NdP5O14 (P21/c): theory against experiment

Density
- expt.: 3.5 g/cm³ (monoclinic I)
- calculated, DFT (r2SCAN): 3.35 g/cm³

Volume
- expt.: 12.84 Å³/atom (310 K, diffraction)
- expt.: 12.82 Å³/atom (220 K, diffraction)
- expt.: 12.87 Å³/atom (350 K, diffraction)
- calculated, DFT (r2SCAN): 12.97 Å³/atom